Within DFT-r2SCAN, LaCoGe (space group P4/nmm) is found to have a cell volume per atom of 20.9 A^3/atom. In experiments on it, the volume is 20.60 Å³/atom (diffraction). BiSiF<sub>6</sub> (space group R32) was studied in r2SCAN+rVV10, where its cell volume per atom equals 11.8 A^3/atom.